Computed values

[r2SCAN meta-GGA] rock-salt yttrium(III) nitride [Fm-3m, #225]: crystallographic density Dx = 5.82 g/cc, cohesive energy Ec = 6.41 eV/atom [expt.: density 5.89 g/cm³ (X-ray density), cohesive energy 1197 kJ/mol (heats of formation)]
[r2SCAN meta-GGA] Sm3Ir4Si4 [Immm, #71]: formation energy = -1.12 eV/atom
[r2SCAN0] Ba9Ca17MnO27 [P3m1] (remark: the magnetic order is undecided): net spin moment = 0.09 Bohr magnetons per atom
[HSE06 hybrid DFT] Hg3SeS2 [Cc, #9]: formation energy = -0.27 eV/atom
[the study of doping limits (r2SCAN, against HSE06's band edges)] calcium tellurate [Pbcn, #60]: p-type Fermi-level pinning energy above the valence-band maximum = 1.60 eV
[G0W0@r2SCAN (with r2SCAN's spin-orbit coupling added)] MgCdSi2P4 [I-4, #82]: calculated smallest direct gap from G0W0 with spin-orbit coupling = 2.31 eV, calculated ΔEg (direct minus fundamental, SOC-corrected G0W0) = 0.00 eV
[r2SCANh] rock-salt gallium mononitride: net spin moment = 0.00 Bohr magnetons per atom
[optB86b-vdW] Ta2S [Cmcm, #63], no spin: V/N = 18.2 Å3/atom [expt.: Ta2S (Pbcm): volume 17.35 Å³/atom (diffraction)]
[HSE06 hybrid DFT] magnesium nitride chloride [R-3m, #166]: V/N = 13.9 Å3/atom
[r2SCAN+rVV10] CoIn31Sn16Se16 [P2]: bulk modulus = 43 GPa
[r2SCAN+rVV10] SiC6P2H18Cl4(111) slab [P21/c, #14]: E_surf = 0.15 J m-2
[r2SCAN+rVV10, averaged at 300 K] alpha-Ga4GeO8: average effective mass of holes = 5.30 m_0
[r2SCANh] chalcopyrite copper gallium ditelluride: formation energy = -0.40 eV/atom [expt.: formation enthalpy -168.2 kJ/mol]
[r2SCAN meta-GGA] Li4Pd3Ga [Immm, #71]: shear modulus μ = 28 GPa, E = 74 GPa
[r2SCAN meta-GGA] Ba7CaZn16O24(011) slab [Fmmm, #69]: E_surf = 0.97 J m-2
[r2SCAN meta-GGA] InSiS3 [P-31m, #162]: phonon frequency ω of the strongest Raman-active mode with ω > 50 cm⁻¹ = 257 cm-1, scattering efficiency S of the strongest band at Raman shifts above 50 cm⁻¹ = 2148.5 10⁻⁹ per cm and steradian, differential Raman cross-section per unit volume summed over all non-LO lines above 50 cm⁻¹ = 3119.5 10⁻⁹ per cm and steradian, area fraction of the strongest peak in the Raman spectrum = 69 %, ω_max(Γ) without LO-TO splitting = 588 cm-1